DFT-LDA predicts that Al3N2Sb (P3m1) has a mean atomic volume of 14.8 Å3/atom. GGA-PBE gives Al2TaNbO8 (Cm) (+1.2% biaxial strain in the (010) plane) a mean atomic volume of 12.3 Å3/atom. PBE+U predicts that Tl2MnCrF7 (No. 74) has an E_form of -2.70 eV/atom. GGA-PBE gives LaIn3 (No. 221) a direction-averaged Drude plasma frequency of 5.635 eV and a bulk resistivity × MFP, directional mean of 12.25 10⁻¹⁶ Ω m². GGA-PBE predicts that NiPdSi2 (No. 11) (same cell size and shape as PtPdSi2) has a density of states within about 0.2 eV of the Fermi energy of 0.342 states/eV per atom. GGA-PBEsol predicts that a 2D slab of MoReS4 has a density of states within about 0.2 eV of the Fermi energy of 0.539 states/eV per atom. GGA-PBE predicts that B2NP (No. 115) (remark: without LO-TO splitting) has a highest Γ-point phonon frequency of 896 1/cm. GGA-PBE gives WNbCSi (No. 160) (+2.4% (0001) biaxial strain) a theoretical bandgap of 0.00 eV. SevenNet-l3i5 (machine-learned potential) predicts that PbFe2HfO6 (No. 146) has a shear modulus (VRH average) of 48.00 GPa, a VRH Young's modulus of 127.3 GPa, an elastic constant C11 of 231.1 GPa, an elastic constant C12 of 116.3 GPa, an elastic constant C13 of 68.35 GPa and an elastic constant C33 of 161.5 GPa. GGA-PBE gives Mg6Se5Te (No. 156) a bulk elastic modulus of 42 GPa. r2SCAN+SOC predicts that Ti2SeS (Imm2) (-1.5% biaxial strain in the (100) plane) has a Fermi-surface average of v_F of 2.581 10⁵ m/s. GGA-PBE predicts that Si7C3Ge4 (No. 160) (-3% (0001) biaxial strain) has a density of states within about 0.4 eV of the Fermi energy of 0.192 states/eV per atom and a direction-averaged in-plane stress σ_ip (positive for tension) of -4.380 GPa. GGA-PBEsol gives ordered Sn0.25Si0.75 (No. 156) a bulk elastic modulus of 74 GPa. GGA-PBE predicts that AgCrHfS4 (No. 10) (uniaxial [100] strain of -0.8%) has a net spin moment of 0.43 Bohr magnetons per atom. optB88-vdW gives SrAgMnAs2 (No. 119) (same cell size and shape as SrCuMnAs2) a net spin moment of 0.79 Bohr magnetons per atom. Measurements on BiScO3 (C2) find a volume of 13.73 Å³/atom (diffraction). GGA-PBE gives BiScO3 (bismuth scandate) (No. 221) a mean atomic volume of 13.5 Å3/atom.